DFT results

We ran HSE06@PBE on the (11-20) face of Cs4CdAsP (R3m) (slab thickness = 15.5 Å) and found that its conduction band minimum below the vacuum level is 1.76 eV.
When a sheet of BiSb5Te9 (Cm) (1 layer) is calculated with r²SCAN+D3(BJ)-ATM, the computed lowest direct bandgap is 1.042 eV.
When Pd5PtGe3 (Amm2) is calculated with PBEsol, the mean density of states in a window of roughly ±0.2 eV centred on EF is 0.237 states/eV per atom.
We ran PBEsol on the (001) surface of ThB12 (Fm-3m) (3.8 Å film) and found that its work function φ is 4.97 eV.
When H8AsPF2 (Cm) is calculated with LDA, the me* is 0.61 m_e.
When a two-dimensional crystal of VSn2S2Se4 (C2/m) (1L) is calculated with PBE+D3(BJ), the mean NN distance is 2.541 Å, the out-of-plane distance between the outermost atoms is 3.275 Å, the cell length a is 3.573 Å and the b-axis length is 19.43 Å.
When the (001) face of MnAu2 (I4/mmm) (slab thickness = 17.4 Å) is calculated with LDA, the mean density of states in a window of roughly ±0.2 eV centred on EF is 0.432 states/eV per atom, the near-EF spin polarization is -36.32 % and the largest local magnetic moment (spin contribution) is 3.779 Bohr magnetons.
We ran r²SCAN+D3(BJ) on a two-dimensional crystal of Sb2S3 (R-3m) (2L) and found that its VBM depth below vacuum is 5.69 eV.
When the (11-20) surface of AlBSb2 (R3m) (8.0 Å film) is calculated with WC, the VBM depth below vacuum is 4.76 eV.
When CuPt-ordered In0.5Ga0.5Sb is calculated with PBE, the volume is 33.3 Å³/atom.
When the (10-10) face of AuCuIn2 (P-3m1) (slab thickness = 10.9 Å) is calculated with PBEsol, the work function φ is 4.02 eV.
When PtSeTe (P3m1) is calculated with PBEsol, the mean density of states in a window of roughly ±0.2 eV centred on EF is 0.339 states/eV per atom.
We ran LDA on CrSiTe3 (R-3) and found that its total magnetic moment per atom is 0.60 μB per atom. Experiment gives CrSiTe3 (R-3) a saturation moment per atom of 0.6 μB (layered van der Waals honeycomb, single crystal, 2 K, isothermal magnetization).
When the (10-10) face of wurtzite MgO (slab thickness = 5.7 Å) is calculated with PBEsol, the VBM depth below vacuum is 5.62 eV. Experimentally, MgO (Fm-3m) has an ionisation energy of 6.7 eV (MIES).
We ran AM05 on the (010) face of Cu2NiSn (P21/m) (slab thickness = 4.3 Å) and found that its computed Eg is 0.00 eV.
When a neutral W vacancy in TaWN2 (Imm2) (32-atom cell) is calculated with PBE, the average displacement of first-nearest-neighbor atoms away from the defect site is 0.080 Å and the maximum host-atom displacement Δr_max is 0.117 Å.
We ran r2SCAN on the (110) face of vacancy-ordered double perovskite Cs2SnCl6 (slab thickness = 3.7 Å) and found that its mean NN distance is 2.685 Å, its geometric slab thickness excluding atomic radii is 3.457 Å and its smallest interatomic separation is 2.456 Å.
We ran PBE on the (10-10) face of wurtzite InP (slab thickness = 3.6 Å) and found that its VBM depth below vacuum is 5.30 eV. Experimentally, InP (F-43m) has an ionisation energy of 5.7 eV (photoemission threshold).
We ran PET-OMAD-S (machine-learned potential) on the (11-20) face of CSi3 (R3m) (slab thickness = 8.3 Å) and found that its specific surface energy is 0.99 J/m^2.
We ran PBEsol on the (100) surface of monoclinic CoGe (C2/m) (16.9 Å film) (remark: doubtful: it includes the strain energy of another functional's geometry) and found that its specific surface energy is 2.00 J/m^2.
We ran AM05 on hcp Pd (P63/mmc) (remark: doubtful) and found that its mean density of states in a window of roughly ±0.4 eV centred on EF is 1.691 states/eV per atom.
We ran MACE-MPA-0 (machine-learned potential) on the (100) face of Sc2Ni2Sn (P4/mbm) (slab thickness = 10.7 Å) and found that its specific surface energy is 1.29 J/m^2.
When BaSrZn2O2S2 (Amm2) is calculated with r²SCAN+D3(BJ), the reciprocal of the direction-averaged inverse hole effective mass is 0.713 m_e, the Hill-averaged shear modulus GH is 42.65 GPa, the Young's modulus E in the Hill approximation is 107.1 GPa, the highest Γ-point phonon frequency of the simulation cell is 632.5 cm-1 and the energy relative to the composition-weighted average of SrZnOS and BaZnOS in their Cmcm forms is 5.967 meV per atom.
We ran AM05 on Zr2BC (R-3m) and found that its mean density of states in a window of roughly ±0.2 eV centred on EF is 0.415 states/eV per atom, its mean Fermi speed is 5.652 10⁵ m/s, its Hill-averaged shear modulus GH is 117.7 GPa, its Young's modulus E in the Hill approximation is 295.1 GPa, its C11 is 348.7 GPa and its C12 is 124.0 GPa.
We ran PET-OMAD-S (machine-learned potential) on the (001) face of ullmannite-type PdSbS (slab thickness = 9.4 Å) and found that its specific surface energy is 0.53 J/m^2.
We ran PBE+D3(BJ) on CdZn5S4Te2 (Cm) and found that its me* is 0.13 m_e.
When the (11-20) face of ScZnInO4 (R3m) (slab thickness = 5.2 Å) is calculated with PBE, the computed Eg is 1.69 eV.
We ran PBEsol on a tungsten-for-tantalum substitution (W_Ta) in a sheet of Ta2PdS6 (with 16.7% tungsten) and found that its mean density of states in a window of roughly ±0.4 eV centred on EF is 0.168 states/eV per atom.
We ran HSEsol on rock-salt RbF (Fm-3m) and found that its computed Eg is 7.58 eV. Measurements on it find a band gap of 10.3 eV.
We ran PBEsol on the (100) face of CoPdGe (P4/nmm) (slab thickness = 7.1 Å) and found that its work function φ is 4.71 eV.
When the (001) surface of beta-RuP4 (P-1) (18.6 Å film) is calculated with LDA, the VBM depth below vacuum is 5.33 eV.
We ran r2SCAN on Ni3In2Sb2 (Cm) and found that its mean density of states in a window of roughly ±0.2 eV centred on EF is 0.442 states/eV per atom.